Calculated properties

| crystal | space group | system | experiment | functional | mean atomic volume [Å3/atom] |
|---|---|---|---|---|---|
| PbCaAg2Cl6 | R3, #146 | - | - | DFT-r2SCAN | 26.9 |
| In3GaP3Sb | R3m | - | - | DFT-r2SCAN | 26.5 |
| SnSe2 | R-3m, #166 | under 3 GPa pressure | SnSe2 (P-3m1) at ambient pressure: volume = 25.74 Å³/atom (diffraction) | vdW-DF-cx | 24.8 |
| LaNaTe2 | R-3m, #166 | - | - | OFR2 | 33.3 |
| PdAg | I4_1/amd, #141 | - | - | TM | 15.7 |
| TaBaO3 | P4/mmm, #123 | - | - | DFT (LDA) | 13.2 |
| Ga3AsSb2 | P3m1 | at 6 GPa | - | MACE-MPA-0 (machine-learned potential) | 25.3 |
| Ni2AlCo2 | C2/m, #12 | - | - | SevenNet-0 (machine-learned potential) | 11.2 |